DFT results

wurtzite ZnO (P63mc), (10-10) surface, 5.7 Å film by LDA → ionization energy 6.28 eV; vs observed: ionisation energy = 7.82 eV ((10-10) face)
AlB2-type MgB2 (P6/mmm), neutral O interstitial, 24-atom cell by GGA-PBE → density of states within about 0.4 eV of the Fermi level 0.179 states/eV per atom
HfZrCN (P4/mmm), neutral Zr vacancy, pure-element reservoirs, 32-atom supercell by PET-OMat-S (machine-learned potential) → formation energy 5.59 eV
ScSbO4 (I-4), F substituting for O, 6.25% F by GGA-PBE → net spin moment of the cell 1 μB, largest spin moment on one atom 0.227 μB
Zr2HfTiO8 (Immm) by r²SCAN (remark: doubtful: it includes the strain energy of another functional's geometry) → energy of mixing from ZrTiO4 and ZrHfO4 in the Cmmm structure 2.917 meV/atom
Bi2InSbS2Te4, neutral Bi-on-Te antisite (site 4 of 4) in a sheet, 20-atom cell by r²SCAN (remark: doubtful) → ionization energy 5.15 eV
(0001)-oriented MgGeO3 ilmenite surface, 13.9 Å slab by PET-MAD-S 1.6 (machine-learned potential) → surface energy 1.13 J/m²
ScIn2Cu3O6 (C2/m), (010) surface, 14.8 Å film by r²SCAN → surface energy 1.07 J/m²
Ni3Al4 (C2/m), (001) surface, 9.1 Å film by AM05 → work function 4.20 eV
BiSbSe2Te (C2/m), nanosheet, 1L nanosheet by PBE+D3(BJ) → hole mass (harmonic mean over directions) 0.483 m_e
ordered InTe0.5Se0.5 (R3m), nanosheet, 1L nanosheet by HSE06@PBE → theoretical band gap 1.75 eV
(110)-oriented rutile-type SiO2 surface, 12.0 Å slab by PBE+D3 → electron affinity 4.16 eV; vs observed: SiO2 (amorphous): electron affinity = 0.9 eV (300 K, approximate)